compound, symmetry, system, method, result, lab value
fcc iridium, Fm-3m, -, r2SCAN, electrical resistivity at 300 K 5 μΩ-cm, resistivity = 4.9 μΩ cm (fcc)
TlYTe2, R-3m, -, PBEsol, D_calc 6.911 g cm⁻³; mean nearest-neighbor separation 3.143 Å; cell length a 4.360 Å; lattice parameter c 24.02 Å; avg. NN distance at the Y site (6 neighbors) 3.065 Å, "density = 6.49 g/cm³ (α-NaFeO2 type, X-ray density), a = 4.47, c = 24.32 Å (α-NaFeO2 type)"
kotulskite (palladium monotelluride), -, -0.75% (0001) biaxial strain, r2SCAN, ρ0λ within the basal plane 13.58 10⁻¹⁶ Ω m²; ρ0λ along c 7.197 10⁻¹⁶ Ω m²; elastic strain energy 1.193 meV/atom; mean in-plane stress σ∥ (positive = tensile) -1.161 GPa, -
2H-silver indium oxide, -, -, r2SCAN0, computed Eg 2.7 eV, AgInO2 (R-3m): band gap = 2.0 eV
GaAl2BN4, I-42m, -, PBEsol, compression modulus 230 GPa, -
rocksalt lithium hydride, -, -, PBE, compression modulus 36 GPa, bulk modulus = 36 GPa (NaCl)
fluorite-type lutetium dihydride, -, -, AM05, minimum optical phonon frequency ω_min at the Γ point (imaginary modes negative) 998.3 cm-1, -
V2MoB6 (vanadium molybdenum boride), R-3m, -, PBE, atomic volume 8 Å³ per atom, -
Nb2CSn MAX phase, P63/mmc, -, MACE-MPA-0 (machine-learned potential), atomic volume 16 Å³ per atom, -
B2 CaCd, Pm-3m, -, MACE-MPA-0 (machine-learned potential), atomic volume 29 Å³ per atom, -
Mg3NF3, Pm-3m, -, HSE06@PBE, computed smallest direct gap 5.247 eV, -
rutile germania, -, +1.5% (001) biaxial strain, PET-OMat-S (machine-learned potential), elastic strain energy 3.869 meV/atom; mean in-plane stress σ∥ (positive = tensile) 4.017 GPa, -
carbon, Fd-3m, at p = 12 GPa, PBE, arithmetic mean of the Voigt and Reuss shear moduli 544.9 GPa; modulus of elasticity (Hill average) 1184 GPa; single-crystal elastic constant C11 1113 GPa; single-crystal elastic constant C12 158.6 GPa; single-crystal elastic constant C44 595.5 GPa, "C (cubic, Fd-3m) at ambient pressure: C11 = 1079 GPa (single crystal), C12 = 125.2 GPa (298 K), C44 = 577 GPa (single crystal); C (diamond, Fd-3m) at ambient pressure: shear modulus = 530.6 GPa (300 K), Young's modulus = 1141 GPa (indenter tip)"
fluorite-type cobalt disilicide, -, -, vdW-DF-cx, minimum optical phonon frequency ω_min at the Γ point (imaginary modes negative) 343.0 cm-1, -
LaZn intermetallic, Pm-3m, cell parameters taken from LaCd, WC, electronic density of states near the Fermi level (within about 0.2 eV) 1.176 states/eV per atom; average Fermi velocity 3.554 10⁵ m/s, -
AlB2N3, I-4m2, -1.6% (001) biaxial strain, MS2, atomic volume 7 Å³ per atom, -
Sr3MgO4, Pm-3m, -, r2SCAN, arithmetic mean of the Voigt and Reuss shear moduli 66.38 GPa; modulus of elasticity (Hill average) 163.6 GPa; Poisson's ratio from the Hill-averaged bulk and shear moduli 0.233; longitudinal wave speed cL in a polycrystal 6.415 km/s; transverse elastic wave velocity in the polycrystal 3.787 km/s; Debye temperature ΘD from the average sound velocity 498.4 K, -
bismuth oxyselenide, I4/mmm, +0.75% (001) biaxial strain, PET-OMAD-S (machine-learned potential), average lattice thermal conductivity at 300 K 1.926 W/mK; κL perpendicular to c at 300 K 2.319 W/mK; c-axis lattice thermal conductivity at 300 K 1.138 W/mK; orientation-averaged phonon thermal conductivity at 300 K for isotopically pure material 1.933 W/mK, "unstrained Bi2O2Se (I4/mmm): thermal conductivity = 1 W/(m K) (polycrystal, 295 K, measured total); unstrained Bi2O2Se (I4/mmm): thermal conductivity = 1.74 W/(m K) (single crystal, in the basal plane, 300 K, frequency-domain thermoreflectance), thermal conductivity = 0.92 W/(m K) (single crystal, along c, 300 K, frequency-domain thermoreflectance)"
ScAl2N3 (scandium aluminum nitride), I-4m2, -, PBEsol, compression modulus 179 GPa, -
TaW2Mo intermetallic, F-43m, -, PBE+SOC, formation energy per atom -0.1 eV/atom, -
zinc-blende GaAs, F-43m, at 8 GPa, PBEsol, Poisson's ratio from the Hill-averaged bulk and shear moduli 0.309; longitudinal wave speed cL in a polycrystal 5.336 km/s; transverse elastic wave velocity in the polycrystal 2.805 km/s; Debye temperature ΘD from the average sound velocity 340.3 K, "GaAs (F-43m) at ambient pressure: Poisson's ratio = 0.24, longitudinal speed of sound = 5.2 km/s (293 K), transverse speed of sound = 3.35 km/s (300 K), Debye temperature = 350 K"
fcc silver, -, -0.75% (001) biaxial strain, PBEsol, D_calc 10.79 g cm⁻³; mean nearest-neighbor separation 2.845 Å; minimum distance from Ag to its nearest neighbors 2.845 Å; distance from silver to the furthest atom in its first coordination sphere 2.873 Å; lattice strain perpendicular to the (001) planes 1.216 %, "unstrained Ag (Fm-3m): density = 10524 kg/m³, or 10.524 g/cm³ (293 K)"
CdHgS2, Cm, -, PET-OMAD-S (machine-learned potential), arithmetic mean of the Voigt and Reuss shear moduli 14.94 GPa; modulus of elasticity (Hill average) 41.36 GPa; maximum phonon frequency at Γ (simulation cell) 290.8 cm-1; mixing enthalpy with respect to P63mc CdS and P63mc HgS 2.732 meV/atom; Poisson's ratio from the Hill-averaged bulk and shear moduli 0.384; longitudinal wave speed cL in a polycrystal 3.565 km/s, -
full-Heusler LiPd2Ge, -, -, r2SCAN, cell length a 6.027 Å; D_calc 8.874 g cm⁻³; mean nearest-neighbor separation 2.610 Å, "a = 6.01 Å (Heusler (L2_1A type), X-ray diffraction)"